DFT results

We ran r2SCAN+D3(BJ) on rhombohedral Mg₃N₂ (space group R3̄c) and found that its mean atomic volume is 11.8 Å³ per atom.

We ran r2SCAN+D4 on BaAl2S4 (space group I422) and found that its mean atomic volume is 25.3 Å³ per atom.

When rhombohedral Ba₂NF (space group R3̄m) is calculated with PBEsol, the mean atomic volume is 22.3 Å³ per atom.

When monoclinic AlGa₅P₂As₄ (space group Cm) is calculated with PET-OMat-S (machine-learned potential), the mean atomic volume is 22.7 Å³ per atom.

When hexagonal SnCa₃ (space group P6₃/mmc) is calculated with r2SCAN, the mean atomic volume is 31.2 Å³ per atom.

We ran CHGNet 0.3.0 (machine-learned potential) on Fe2Co3Pt4 (space group C2/m) and found that its mean atomic volume is 13.3 Å³ per atom.

We ran PBEsol on orthorhombic AlGaNP (space group Pmc2₁) and found that its mean atomic volume is 15.0 Å³ per atom.

When monoclinic GeAs₂ (space group C2/m) is calculated with PBEsol, the mean atomic volume is 19.2 Å³ per atom.

We ran PBEsol on tetragonal Rh₂ScSi (space group I4/mmm) and found that its mean atomic volume is 14.1 Å³ per atom.

We ran r2SCAN on tetragonal GaAlIn₄Zr₆ (space group I4/mmm) and found that its mean atomic volume is 20.9 Å³ per atom.

When HfFeB4 (space group Cmmm) is calculated with r2SCAN, the mean atomic volume is 8.6 Å³ per atom.

We ran r2SCAN on monoclinic GaAlBa₃GeSi (space group Cc) and found that its mean atomic volume is 31.3 Å³ per atom.

When tetragonal Ni₄Mo (space group I4/m) is calculated with r2SCAN, the mean atomic volume is 11.3 Å³ per atom. In experiments on it, the volume is 11.66 Å³/atom (diffraction).

We ran LDA on tetragonal AlAu₄Y₅ (space group P4/mmm) and found that its mean atomic volume is 21.6 Å³ per atom.

We ran PET-OMat-S (machine-learned potential) on güggenite (Cu₂MgO₃) and found that its mean atomic volume is 10.4 Å³ per atom. In experiments on it, the volume is 9.94 Å³/atom (diffraction).

When triclinic InAu₄Pd (space group P1̄) is calculated with r2SCAN, the mean atomic volume is 17.6 Å³ per atom.

We ran PBEsol on SrAu2In (space group P63/mmc) and found that its mean atomic volume is 23.6 Å³ per atom.

When tetragonal Mn₈Ge (space group I4/mmm) is calculated with SevenNet-l3i5 (machine-learned potential), the mean atomic volume is 11.1 Å³ per atom.

When Ta3Mo5 (space group I4mm) is calculated with PBEsol, the mean atomic volume is 16.1 Å³ per atom.

We ran rVV10 on Sn5S8Se2 (space group C2/m) and found that its mean atomic volume is 24.3 Å³ per atom.

We ran r2SCAN on cubic Ir₃Mn (space group Pm3̄m) and found that its mean atomic volume is 13.9 Å³ per atom.

When rhombohedral NiMnF₆ (space group R3̄) is calculated with MACE-MPA-0 (machine-learned potential), the mean atomic volume is 12.2 Å³ per atom.

When monoclinic CdPbBr₂I₂ (space group C2/m) is calculated with PET-MAD-S 1.6+D3(BJ) (machine-learned potential), the mean atomic volume is 35.7 Å³ per atom.

When monoclinic Cu₅NiIr (space group Cm) is calculated with MACE-MPA-0 (machine-learned potential), the mean atomic volume is 12.2 Å³ per atom.